Simulation summary

DFT (LDA) run on ordered Ag₂S₀.₅Se₀.₅ (P4mm) finished: ΔH_f = 0.00 eV per atom
DFT (r2SCAN) run on Ca₃Cd₂Cu₂As₄ (P3̄m1), (112̄0) plane strained biaxially by -2.25%, remaining dimensions unchanged (remark: without LO-TO splitting) finished: top zone-centre optical mode = 256 cm^-1
DFT-PBEsol run on Li₅VO₅ (C2/m) (remark: doubtful) finished: average electron effective mass = 1.18 m_0
N12 run on Li₂Pd₃Zn (P4/mmm) finished: density of states within about 0.2 eV of the Fermi energy = 0.198 states/eV per atom
DFT-PBEsol run on Cs₂SiAsP (Ima2) finished: ΔH_f = -0.51 eV per atom
AM05 run on Cd₂Zn₄SeS₅ (P1), uniaxially strained by +3% along [001], zero transverse strain finished: computed bandgap = 1.35 eV
MACE-MPA-0 (machine-learned potential) run on TiCrC (P4/nmm) finished: highest Γ-point phonon frequency of the simulation cell = 619.3 cm^-1
DFT-PBEsol run on CaZr2SeO8 (Cmmm) finished: atomic volume = 12.0 Å3/atom
PBEsol+D3(BJ) run on GeSi7C2 (R3m), at 4 GPa finished: computed bandgap = 0.00 eV
DFT-PBEsol run on AgAl (I4₁/amd) finished: density of states within about 0.2 eV of the Fermi energy = 0.365 states/eV per atom, directionally averaged bare plasma frequency = 8.065 eV, basal-plane Drude plasma energy ħω_p = 8.326 eV, c-axis Drude plasma frequency = 7.516 eV, ρ × λ (directional average) = 8.354 10⁻¹⁶ Ω m², ρ_0λ within the basal plane = 8.014 10⁻¹⁶ Ω m²
DFT (r2SCAN) run on MnAu4 (I4/m) finished: atomic volume = 17.0 Å3/atom
DFT-PBEsol run on CaSn2Se2S (Amm2) finished: atomic volume = 25.3 Å3/atom
DFT (r2SCAN) run on BaSrTi₂N₄ (I4̄) finished: highest Γ-point phonon frequency of the simulation cell = 841.3 cm^-1, ΔH_mix relative to BaTiN₂ (I4̄2d) and SrTiN₂ (I4̄2d) = 14.38 meV per atom
DFT-PBEsol run on Be₂Zn₂TeSe₃ (Pm), under biaxial strain of -2% in the (100) plane finished: lowest zone-centre optic mode frequency (negative when imaginary) = 50.03 cm^-1, mean clamped-ion dielectric constant = 7.222, polarization-averaged long-wavelength refractive index = 2.687
HISS+SOC run on Sc₂CoAl₈ (P4/mmm) finished: computed bandgap = 0.00 eV
hybrid DFT (HSE06) run on Cs₂KMoBr₆ (Fm3̄m), lattice fixed to that of Cs₂KMoCl₆ (remark: without LO-TO splitting) finished: top zone-centre optical mode = 263 cm^-1
WC run on ordered YTe₀.₅S₀.₅ (P6₃/mmc) finished: computed bandgap = 0.00 eV
MACE-MPA-0 (machine-learned potential) run on Ag₂Al₂Se₂TeS (P1) finished: compression modulus = 44 GPa
mBEEF run on WAlO4 (Cmmm), +3.6% biaxial strain in the (010) plane finished: density of states within about 0.2 eV of the Fermi energy = 0.174 states/eV per atom, E(ε) − E(0) = 42.95 meV per atom, mean in-plane normal stress in the tension-positive convention = 18.22 GPa
BLYP run on ordered WSi₀.₇₅Ge₁.₂₅ (Imm2) (remark: doubtful: it includes the strain energy of another functional's geometry) finished: ΔH_f = 0.30 eV per atom
SCAN run on SrCO3 (R3m), +0.75% uniaxial strain along [0001] finished: atomic volume = 12.7 Å3/atom [observed: unstrained SrCO3 (Pnma): volume = 12.84 Å³/atom (diffraction)]
LDA (VWN) run on LuAg₂In (Fm3̄m) finished: density of states within about 0.2 eV of the Fermi energy = 0.360 states/eV per atom, Fermi-surface average of v_F = 7.729 10⁵ m/s
DFT (r2SCAN) run on ZnHg₃Se₂STe (Pm) finished: avg. distance from Hg to its 4 NNs = 2.690 Å, avg. distance from Zn to its 4 NNs = 2.506 Å
SevenNet-l3i5 (machine-learned potential) run on SrMgZn₂ (R3m) finished: atomic volume = 25.7 Å3/atom